Simulation summary

We ran r2SCAN+D3(BJ) on a two-dimensional (2D) nanosheet of ordered Sn0.5Ge0.5S2 in I41/a (1 layer) and found that its ionization potential is 6.1 eV. Measurements on bulk FeTe2 (Pnnm) find a band gap of 0.35 eV (electrical transport). We ran PBE on orthorhombic FeTe2 (010) (9.2 Å film) (remark: doubtful) and found that its calculated band gap is 0.0 eV. When the (11-20) face of yttrium cobalt oxide (YCoO3) in R-3c (5.3 Å film) is calculated with PBE, the electron affinity is 4.5 eV. When the point defect P_O (next to 3 Mg and 1 Zn) in ordered Mg0.5Zn0.5O in P3m1 (1 in 18) is calculated with PBE, the net spin moment of the cell is 0.999 μB and the largest spin moment on one atom is 0.315 μB. When a neutral O vacancy in NaCuO in I4/mmm (36-atom cell, from the pure elements) is calculated with SevenNet-l3i5 (machine-learned potential), the formation energy is 4.1 eV. We ran PBE on the neutral point defect V_B in BP in I-4m2 (under +1.5% of biaxial strain in the (001) plane, 32-atom cell, B-rich) and found that its formation energy is 3.9 eV. We ran PBEsol on GeTiN2O in P21 and found that its volume is 15 Å³/atom. We ran PBE+D3(BJ) on the point defect As_Se in ordered Cd0.75Zn0.25Te0.5Se0.5 in Cmm2 (25% As) and found that its calculated widest gap near the Fermi level is 0.651 eV and its calculated gap between filled and empty levels is 0.000 eV.